crystal & symmetry & system & observed & functional & mean atomic volume [Å^3/atom] \\
\hline
Ta$_{2}$PdSi$_{2}$ & Immm, orthorhombic & - & - & PET-OMAD-S (machine-learned potential) & 14.9 \\
HfTi3C2As2 & P3m1 & - & - & GGA-PBEsol & 13.5 \\
Zn$_{2}$K$_{3}$RbSe$_{4}$ & Cm, #8 & - & - & MACE-MPA-0+D3(BJ) (machine-learned potential) & 29.3 \\
Sr$_{2}$AuP & R3m, rhombohedral & - & - & optB88-vdW & 31.2 \\
BN & P-6m2 & at 4.5 GPa & BN (F-43m) at ambient pressure: volume = 5.91 Å³/atom (diffraction) & r2SCAN+rVV10 & 8.1 \\
Ni$_{2}$AuSn$_{2}$ & P3m1, trigonal & P = 9 GPa & - & BLYP & 17.5 \\
PtCu$_{2}$Zn$_{3}$ & P4/mmm, tetragonal & - & - & GGA-PBEsol & 12.9 \\
YGe2 & P6/mmm & - & - & LDA & 20.3 \\
YB$_{2}$ & I4/mmm, tetragonal & - & YB2 (P6/mmm): volume = 12.12 Å³/atom (diffraction) & HSE & 15.7 \\
MgCd4S5 & I-4 & - & - & PBEsol+D3(BJ) & 24.0 \\
TaAuAl & I4mm, tetragonal & - & - & PET-OMAD-S (machine-learned potential) & 16.2 \\
Na$_{2}$MgSnSe$_{4}$ & I-4, tetragonal & P = 2 GPa & - & r²SCAN & 26.6 \\